Calculated properties

1. zinc-blende InP (F-43m): WC volume 25.4 Å³/atom [observed: volume = 25.41 Å³/atom (diffraction)]